When bulk Bi2Te3 (R-3m) is measured, the smallest direct gap is 0.18 eV. According to HSE06, a 2D form of Bi₂Te₃ (space group R-3m) (1L) has a calculated smallest direct gap of 1.803 eV. According to HSE06@PBE, the LiSbSe₂ (010) surface (space group P2₁/m) (t_film = 14.4 Å) has a calculated smallest direct gap of 0.662 eV. Experiment gives InGaO3 (C2/m) a band gap of 3.3 eV (β-Ga2O3 type, approximate). At the HSE06 level, monoclinic InGaO3 (space group C2/m) shows a calculated smallest direct gap of 3.512 eV. In experiments on bulk LiNbO3 (R3c), the smallest direct gap is 4.3 eV (single crystal, 298 K, direct transition). According to PBEsol, the ilmenite LiNbO₃ (0001) surface (t_film = 14.2 Å) has a calculated smallest direct gap of 3.988 eV. At the HSE06@PBE level, the β-Zr₂N₂S (11-20) surface (t_film = 7.1 Å) shows a calculated smallest direct gap of 2.688 eV. At the PBE level, the Cd₂PI (11-20) surface (space group P3m1) (t_film = 6.5 Å) shows a calculated smallest direct gap of 1.552 eV. At the HSE06 level, a 2D form of In₃GaTe₂Se₂ (space group Cm) (thickness of 2 layers) shows a calculated smallest direct gap of 1.567 eV. Measurements on bulk ZnSnO3 (R-3) find an optical gap of 3.7 eV (at an unstated temperature, by optical absorption). According to MS2, the ZnSnO₃ (100) surface (space group C2/m) (t_film = 10.4 Å) has a calculated smallest direct gap of 1.792 eV. According to revPBE, a (10-10) thin film of SiO₂ (roughly 7 Å in thickness, outermost O sites occupied by Se) has a calculated smallest direct gap of 1.326 eV. Measurements on bulk SiC (3C, F-43m) find a smallest direct gap of 6.0 eV (298 K). According to HSE06@PBE, the 2H-SiC (11-20) surface (space group P6₃mc) (H-terminated 7.7 Å slab) has a calculated smallest direct gap of 4.042 eV. When bulk LiF (rock salt, Fm-3m) is measured, the band gap is 13.7 eV (mostly low-temperature values). At the PBE+D3(BJ) level, the LiF (001) surface (t_film = 4.0 Å) shows a calculated smallest direct gap of 6.869 eV. According to HSE06@PBE, zircon (ZrSiO₄) has a calculated smallest direct gap of 7.157 eV. At the HSEsol level, the InGa₂Al₂Sb₅ (11-20) surface (space group R3m) (t_film = 8.9 Å) shows a calculated smallest direct gap of 1.530 eV. According to HSE06@PBE, MgZn₂SeTe₂ (space group Imm2) has a calculated smallest direct gap of 2.078 eV. Experiment gives TiO2 (anatase, I41/amd) a smallest direct gap of 3.5 eV. According to HSE06, TiO₂ (space group Pnma) has a calculated smallest direct gap of 4.746 eV. At the HSE03 level, the ordered Si₁.₅Ge₀.₅C (110) surface (space group C222₁) (t_film = 13.6 Å) shows a calculated smallest direct gap of 1.062 eV.